According to HSE06 hybrid DFT, the (110) surface of Cs2NaTiBr6 in Fm-3m (7.7 Å film) has a theoretical VBM–CBM gap of 2.7 eV.
According to r2SCAN meta-GGA, the (110) surface of Sr2OsH6 in Fm-3m (5.3 Å film) has a theoretical VBM–CBM gap of 2.2 eV.
According to HISS, a (010) film of Nb3WMo2 (about 8 Å thick ({100} on the underlying tetragonal axes), with Cu for the outermost Mo) has a theoretical VBM–CBM gap of 0.0 eV.
According to DD-r2SCANH, tetragonal strontium titanium oxide in I4/mcm, #140 has a theoretical VBM–CBM gap of 3.6 eV. In the lab, it shows a band gap of 3.26 eV (perovskite, single crystal, 3 K, optical absorption).
According to r2SCAN meta-GGA, the (100) facet of Al2AuBaGe in I4mm, #107 (8.9 Å thin film) has a theoretical VBM–CBM gap of 0.0 eV.
At the HSE06 hybrid DFT level, the (100) facet of BaFeP2Rh in I-4m2, #119 (7.7 Å thin film) shows a theoretical VBM–CBM gap of 0.0 eV.
According to HSEsol, the (10-11) facet of Ag3Ga3Mg in R-3m, #166 (12.6 Å thin film) has a theoretical VBM–CBM gap of 0.0 eV.
According to vdW-DF2, F3KLi2 in I4/mmm, #139 has a theoretical VBM–CBM gap of 7.0 eV.